DFT-r2SCAN run on monoclinic Ti3Ba8SiS16 [Cm] finished: mean atomic volume = 28.2 A^3/atom
DFT-r2SCAN run on wurtzite ZnO [P63mc] finished: mean atomic volume = 11.8 A^3/atom [observed: volume 11.90 Å³/atom (293 K, diffraction)]
r2SCAN+rVV10 run on NaCdO(OH) [Cmcm] finished: mean atomic volume = 11.2 A^3/atom
DFT-r2SCAN run on TlBa2TeO6 [Fm-3m] finished: mean atomic volume = 15.7 A^3/atom
DFT-r2SCAN run on trigonal rubidium hexafluorogermanate finished: mean atomic volume = 15.6 A^3/atom [observed: volume 15.61 Å³/atom (diffraction)]
DFT-r2SCAN run on tetragonal ZnAu2Ti [P4/mmm] finished: mean atomic volume = 16.7 A^3/atom
DFT-r2SCAN run on rhombohedral MgLi4Sb2 [R3m] finished: mean atomic volume = 20.5 A^3/atom
DFT-r2SCAN run on orthorhombic TaCuRb2S4 [Fddd] finished: mean atomic volume = 28.6 A^3/atom [observed: volume 28.19 Å³/atom (diffraction)]
DFT-r2SCAN run on orthorhombic AlTm2B6 [Pbam] finished: mean atomic volume = 10.4 A^3/atom
DFT-r2SCAN run on monoclinic BaB2C5 [Pm] finished: mean atomic volume = 13.4 A^3/atom
DFT-r2SCAN run on cubic AlMo2Hf [Fm-3m] finished: mean atomic volume = 16.7 A^3/atom
r2SCAN+D4 run on BiBr3 [Cmcm] finished: mean atomic volume = 35.3 A^3/atom [observed: BiBr3 (C2/m): volume 36.37 Å³/atom (diffraction)]